Computed values

We ran revPBE0 on ordered Zn0.25Hg0.75Te (Amm2, no. 38) and found that its average volume per atom is 34.1 Å^3/atom.

We ran DFT-r2SCAN on Mg2NbO3 (magnesium niobium oxide) (C2/m, no. 12) and found that its average volume per atom is 9.7 Å^3/atom.

When rutile HfO2 (P42/mnm) (-2% biaxial strain in the (001) plane) is calculated with PET-OMat-S (machine-learned potential), the average volume per atom is 12.4 Å^3/atom. Experimentally, unstrained HfO2 (P21/c) has a volume of 11.53 Å³/atom (diffraction).

When TiPdP (titanium palladium phosphide) (P-62m, no. 189) is calculated with vdW-DF2, the average volume per atom is 15.8 Å^3/atom.